Zn2TiSe4 (I-42m, tetragonal) | SevenNet-0 (machine-learned potential) | atomic volume 25.7 A^3/atom
TlSnSbBr6 (P312) | HSE06 | computed energy band gap 2.80 eV
UBi2O6 (P-3m1, trigonal), +3% (0001) biaxial strain, out-of-plane dimension fixed | PBEsol+SOC (remark: doubtful) | electron effective mass 8.76 m_0
AgLi2IrH6 (P-3m1) | PBEsol | hole eff. mass (directional harmonic avg.) 0.602 m_0 | Voigt–Reuss–Hill shear modulus 14.14 GPa | modulus of elasticity (Hill average) 37.64 GPa | second-order elastic constant C11 65.33 GPa | second-order elastic constant C12 13.63 GPa
AsSe (P21/c), +2% uniaxial strain along [010] | rev-vdW-DF2 | atomic volume 26.2 A^3/atom [experiment: unstrained AsSe (P21/c): volume = 26.65 Å³/atom (diffraction)]
chalcopyrite AgInS2 (I-42d) | r2SCAN | electron effective mass 0.13 m_0
Nb4Mo3Ir2 (P-3m1, trigonal) | vdW-DF-cx | computed energy band gap 0.00 eV
TiZnGa2 (P4/mmm, tetragonal) | r2SCAN | second-order elastic constant C13 64.98 GPa | second-order elastic constant C33 227.1 GPa | second-order elastic constant C44 69.49 GPa | Poisson's ratio (Voigt–Reuss–Hill average) 0.233 | polycrystalline longitudinal sound velocity 5.553 km/s | polycrystalline transverse sound velocity 3.275 km/s
La2TaNbO8 (C2, monoclinic), +0.8% (100) biaxial strain | TASK | electron effective mass 2.82 m_0
Sr4Pb3O10 (I4/mmm, tetragonal) | PBEsol | electronic DOS in a window of about ±0.4 eV centered on the Fermi energy 0.387 states/eV per atom
Li2SiSe3 (Cmc2_1, orthorhombic) | r2SCAN | computed smallest direct gap 2.913 eV
WMo2Se6 (P-6m2), -1.5% biaxial strain in the (0001) plane | HSE06+D3 | out-of-plane strain ε⊥ for the (0001) orientation 0.525 %
Cd3HgS4 (Amm2, orthorhombic), +0.75% (010) biaxial strain | PET-OMAD-S (machine-learned potential) | E(ε) − E(0) 0.699 meV per atom | mean in-plane stress σ∥ (positive = tensile) 0.579 GPa
HfIr (P4/mmm) | MACE-MPA-0 (machine-learned potential) | atomic volume 17.4 A^3/atom
Ba2PdCu3Ga4 (P-4m2, tetragonal) | HSE12s | atomic volume 21.8 A^3/atom
Hf2ZrVN4 (Pmmm), at 3 GPa | HSE06 | computed energy band gap 0.00 eV
Cs2Rb2KCuSb2 (R-3m, rhombohedral), -2% (10-10) biaxial strain | PBEsol | atomic volume 38.7 A^3/atom
bcc Mo, uniaxial ε_[001] = +2.4%, ε⊥ = 0 | SG4 (remark: doubtful) | E(ε) − E(0) 13.10 meV per atom
Cu2Co3 (Fmmm, orthorhombic), at p = 5 GPa | r2SCAN | electronic DOS in a window of about ±0.2 eV centered on the Fermi energy 0.738 states/eV per atom | spin polarisation in the vicinity of the Fermi level -64.09 % | maximum atom-resolved spin moment 1.924 μ_B
Ag2CaSiS4 (Pmn2_1, orthorhombic), +1.5% (001) biaxial strain | r2SCAN | onset energy of strong light absorption (abs. coeff. 10/μm) 3.487 eV | optical reflectance for 589 nm light 18.38 % | RI at 589 nm 2.501 | optical extinction coefficient at a wavelength of 589 nm 0.000 | RI at 193 nm 2.066 | optical extinction coefficient at a wavelength of 193 nm 1.377
Sn7S5SeTe (R3m, rhombohedral) | HSE06 | computed energy band gap 0.36 eV
L12 TiPd3 (Pm-3m), -2.4% biaxial strain in the (111) plane | LDA | E(ε) − E(0) 25.27 meV per atom | mean in-plane stress σ∥ (positive = tensile) -12.69 GPa
PtPd2Al (Fmmm, orthorhombic) | PBEsol | enthalpy of formation -0.68 eV/atom
Ca6Cd2N (Fm-3m), -0.5% biaxial strain in the (111) plane | BEEF-vdW | electronic DOS in a window of about ±0.2 eV centered on the Fermi energy 0.812 states/eV per atom | E(ε) − E(0) 0.353 meV per atom | mean in-plane stress σ∥ (positive = tensile) -0.342 GPa